As measured, CaTiO3 (Pnma) has a volume of 11.17 Å³/atom (diffraction). cubic calcium titanium trioxide was studied in HSEsol, where its atomic volume equals 11 Å³ per atom.
In the lab, ZnS (P63mc) shows a band gap of 3.91 eV (2H, 2 K, gap at Gamma). wurtzite ZnS (P63mc) (on the r2SCAN structure) was studied in G0W0 from PBE, where its calculated smallest direct gap equals 3.51 eV.
Within r2SCAN+rVV10, B2 GdRh is found to have a spin contribution to the Gd magnetic moment of 7.08 Bohr magnetons and a spin contribution to the Rh magnetic moment of 0.34 Bohr magnetons.
Within MS2, B3 K1 O9 Zn4 (P2/c, No. 13) is found to have an E_f of -1.9 eV/atom.
Measurements on Be (P63/mmc) find a shear modulus of 144.8 GPa, a Young's modulus of 303 GPa (298 K), a Poisson's ratio of 0.05 (293 K), a C11 of 292.3 GPa (hcp, single crystal, 298 K), a C12 of 27.4 GPa (hexagonal, single crystal, 225 K) and a C13 of 14 GPa (single crystal, 298 K, adiabatic). beryllium (P6₃/mmc, No. 194) was studied in HSEsol, where its aggregate shear modulus equals 170 GPa, its isotropic Young's modulus equals 352 GPa, its Poisson coefficient ν in the isotropic approximation equals 0.0347, its single-crystal elastic constant C11 equals 326 GPa, its single-crystal elastic constant C12 equals 25.8 GPa and its single-crystal elastic constant C13 equals 6.9 GPa.
yttrium vanadate (I4₁/amd, No. 141) was studied in r2SCAN0, where its high-frequency dielectric constant equals 3.61.
As measured, B6 Ba2 H4 O13 (P21) has a volume of 9.86 Å³/atom (296 K, diffraction). B6 Ba2 H4 O13 (P2₁, No. 4) was studied in revPBE, where its atomic volume equals 11 Å³ per atom.
CeSi (Pnma) was studied in vdW-DF3-opt2, where its E_f equals -0.6 eV/atom.
In the lab, CuFe2S3 (Pnma) shows a volume of 18.68 Å³/atom (diffraction). cubanite (CuFe2S3) (Pnma) was studied in LDA (remark: it relaxed far from the starting structure), where its atomic volume equals 14 Å³ per atom.
Experiment gives Ba2GaSe4 (P21/c) a band gap of 1.63 eV (UV/vis/NIR diffuse reflectance). Within r2SCAN0, Ba2GaSe4 (P21/c) is found to have a calculated smallest direct gap of 2.89 eV.
As measured, NiO (Fm-3m) has a C44 of 105 GPa (NaCl-type, 296 K). NiO (Fm-3m) was studied in r2SCAN+rVV10, where its single-crystal elastic constant C33 equals 419 GPa, its single-crystal elastic constant C44 equals 80.6 GPa and its single-crystal elastic constant C66 equals 80.6 GPa.
As measured, Cs2CrO4 (Pnma) has a volume of 20.71 Å³/atom (diffraction). Within PBE+U, Cs2CrO4 (Pnma) is found to have an atomic volume of 23 Å³ per atom.
Experiment gives TiNi (Pm-3m) a C44 of 40 GPa (B2). Within vdW-DF3-opt2, B2 titanium nickelide is found to have a single-crystal elastic constant C33 of 187 GPa, a single-crystal elastic constant C44 of 47.8 GPa and a single-crystal elastic constant C66 of 47.8 GPa.
Experiment gives LaB6 (Pm-3m) a Young's modulus of 479 GPa (CaB6 type), a Poisson's ratio of 0.2, a C11 of 453 GPa and a C12 of 18.2 GPa (single crystal, 300 K, sound velocity). Within rVV10, lanthanum hexaboride (Pm3̄m, No. 221) is found to have an aggregate shear modulus of 129 GPa, an isotropic Young's modulus of 311 GPa, a Poisson coefficient ν in the isotropic approximation of 0.202, a single-crystal elastic constant C11 of 463 GPa, a single-crystal elastic constant C12 of 29.2 GPa and a single-crystal elastic constant C13 of 29.2 GPa.
As measured, Ti4O7 (P-1) has a volume of 10.56 Å³/atom (diffraction). Magnéli phase tetratitanium heptaoxide was studied in r2SCAN+rVV10, where its atomic volume equals 10 Å³ per atom.
Measurements on PtS2 (P-3m1) find a highest zone-centre phonon of 343 cm⁻¹ (film, Raman). Within revPBE+D3, 1T-platinum disulphide (remark: without LO-TO splitting) is found to have a maximum zone-center phonon frequency (no LO-TO splitting) of 347 1/cm.
In the lab, CuInTe2 (I-42d) shows a band gap of 0.95 eV. Within CAM-B3LYP, CuInTe2 (I-42d) (on the r2SCAN+rVV10 structure) is found to have a calculated bandgap energy of 3.3 eV.
In experiments on Sb2Se3 (Pnma), the highest zone-centre phonon is 213 cm⁻¹ (at 300 K, by Raman spectroscopy, on a single crystal). antimonselite (antimony(III) selenide) was studied in vdW-DF3-opt2 (remark: without LO-TO splitting), where its maximum zone-center phonon frequency (no LO-TO splitting) equals 211 1/cm.
Within r2SCAN0, buetschliite (K₂Ca(CO₃)₂) is found to have an aggregate shear modulus of 25.3 GPa, an isotropic Young's modulus of 65.8 GPa, a Poisson coefficient ν in the isotropic approximation of 0.300, a single-crystal elastic constant C11 of 134 GPa, a single-crystal elastic constant C12 of 42.7 GPa and a single-crystal elastic constant C13 of 33.1 GPa.
As measured, Al2 Os1 (I4/mmm) has a = 3.162, c = 8.302 Å (MoSi2 type). Al2 Os1 (I4/mmm, No. 139) was studied in PBEsol, where its cell length a equals 3.156 Å and its cell parameter along the c axis equals 8.296 Å.
Experimentally, Y2Mo4O15 (P21/c) has a volume of 15.79 Å³/atom (293 K, diffraction). Y2Mo4O15 (P21/c) was studied in RPBE, where its atomic volume equals 18 Å³ per atom.
In the lab, Ni2SiO4 (Fd-3m) shows a C44 of 106 GPa (single crystal, 293 K, Brillouin spectroscopy). γ-dinickel orthosilicate was studied in LDA, where its single-crystal elastic constant C33 equals 389 GPa, its single-crystal elastic constant C44 equals 87.2 GPa and its single-crystal elastic constant C66 equals 87.2 GPa.
As measured, TmFeO3 (Pnma) has a = 5.576, b = 7.584, c = 5.251 Å (diffraction, on the paper's own axes). Within LDA, orthoferrite TmFeO₃ is found to have a cell length a of 5.419 Å, a unit cell dimension b of 7.137 Å and a cell parameter along the c axis of 4.917 Å.
In experiments on Al2O3 (R-3c), the bulk modulus is 252 GPa (300 K, isothermal, isotropic average from single-crystal moduli). Within PBE+D3, α-aluminium oxide (R3̄c, No. 167) is found to have a compression modulus of 239 GPa.
cubic silicon diphosphate (Pa3̄, No. 205) was studied in B3LYP, where its calculated bandgap energy equals 8.1 eV.
As measured, As1 C1 V2 (P63/mmc) has a Debye temperature of 444 K (211 MAX phase, calorimetric). As1 C1 V2 (P6₃/mmc, No. 194) was studied in HSEsol, where its Debye temperature θ_D equals 694 K.
Within r2SCAN+D3, WTe2 (Pmn21) is found to have a spin contribution to the W magnetic moment of 0.00 Bohr magnetons.
In the lab, K2Se (Fm-3m) shows a = 7.676 Å (antifluorite). antifluorite dipotassium selenide (Fm3̄m, No. 225) was studied in PBEsol, where its cell length a equals 7.608 Å.
PrCOB (Cm, No. 8) was studied in revPBE, where its high-frequency dielectric constant equals 3.17.
In experiments on Fe2 Lu1 O4 (R-3m), the net moment is 0.414 μB/atom (a saturated moment, from the magnetisation). Fe2 Lu1 O4 (R3̄m, No. 166) was studied in BEEF-vdW (remark: in its own antiferromagnetic order), where its net spin moment equals 0.0 μB per atom.
Measurements on Mo2S3 (P21/m) find a formation enthalpy of -407.1 kJ/mol. Within BLYP, molybdenum(III) sulfide (P2₁/m, No. 11) is found to have an E_f of -0.7 eV/atom.
Measurements on Pb (Fm-3m) find a bulk modulus of 41 GPa (approximate). Within r2SCAN, Reuss's bound at 300 K, elemental lead (Fm3̄m, No. 225) is found to have a compression modulus of 39 GPa.